{"formula": "InAlN2", "sg": "Pna21", "case": "(010) surface, 6.6 Å film", "xc": "HSE06", "mean nearest-neighbor separation [Å]": 1.890, "distance between the top and bottom atomic planes of the slab [Å]": 5.257, "minimum interatomic distance [Å]": 1.779}
{"formula": "Ni6Cu3Sn2Sb", "sg": "P-3m1", "case": "Au substituting for Ni (next to 4 Cu, 1 Sb and 3 Sn), 1 in 24", "xc": "r2SCAN", "electronic density of states near the Fermi level (within about 0.4 eV) [states/eV per atom]": 0.510}
{"formula": "Zn₄SeTeS₂", "sg": "Cm", "xc": "r2SCAN", "theoretical band gap [eV]": 1.48}
{"formula": "BaMgF₄", "sg": "Cmc2₁", "case": "(010) face, 14.6 Å thick layer", "xc": "HSE06", "theoretical band gap [eV]": 8.54, "observed": "bulk BaMgF4 (Cmc21): optical gap = 9.5 eV (absorption onset from transmission and excitation spectra)"}
{"formula": "Hg₂ZnO₃", "sg": "Cmc2₁", "case": "neutral vacant Zn site, supercell of 36 atoms", "xc": "PBEsol", "remark": "doubtful: the moment doesn't fit the electron count, so bands are partly filled on this k-mesh", "total spin magnetic moment of the cell [μ_B]": 0.727, "largest single-site spin moment (m_max) [μ_B]": 0.116}
{"formula": "CuPd₄O₈", "sg": "R3m", "xc": "WC", "net magnetic moment μ [μ_B/atom]": 0.00}
{"formula": "In₃Ga₂PAs₄", "sg": "Cm", "case": "(010) face, 6.2 Å thick layer", "xc": "LDA", "ionization potential [eV]": 5.22}
{"formula": "Zr₈C₅N", "sg": "Immm", "xc": "PBEsol", "heat of formation [eV atom⁻¹]": -1.00}
{"formula": "In2PAs", "sg": "P3m1", "case": "neutral As vacancy, 36-atom cell", "xc": "rSCAN", "theoretical maximum gap around the Fermi energy [eV]": 0.504, "theoretical occupied-unoccupied gap [eV]": 0.000}
{"formula": "Ag₃AuHg₂O₈", "sg": "P1̄", "xc": "MACE-MPA-0 (machine-learned potential)", "heat of formation [eV atom⁻¹]": -0.22}
{"formula": "GaAl₆P₃As₄", "sg": "C2/m", "case": "Al-site Zn (next to 5 As and 1 P), on 1 of 18 sublattice sites", "xc": "r2SCAN", "remark": "doubtful: it includes the strain energy of another functional's geometry", "ΔE_sub [eV]": 0.69}
{"formula": "InGaS₂", "sg": "C2/c", "xc": "HISS", "electron effective mass [m_0]": 0.27}
{"formula": "AgNCO", "sg": "Cmcm", "case": "Si substituting for O, 1 in 8", "xc": "r2SCAN+D3(BJ)-ATM", "total spin magnetic moment of the cell [μ_B]": 2, "largest single-site spin moment (m_max) [μ_B]": 0.168}
{"formula": "NaCl-type CeO", "case": "(001) face, 14.8 Å thick layer", "xc": "r2SCAN+D3(BJ)", "work function Φ [eV]": 2.35}
{"formula": "B2 NiAl", "sg": "Pm-3m", "case": "Cr substituting for Ni, 25% Cr", "xc": "LDA", "remark": "doubtful: the average over energy may be far from the value at the Fermi level itself, and can even change the other way", "electronic density of states near the Fermi level (within about 0.4 eV) [states/eV per atom]": 0.658}
{"formula": "Sc₈P₃Te₃S", "sg": "R3̄m", "case": "neutral P self-interstitial, 30-atom host supercell, chemical potentials taken from the elemental phases", "xc": "PET-MAD-S 1.6 (machine-learned potential)", "formation energy [eV]": -3.70}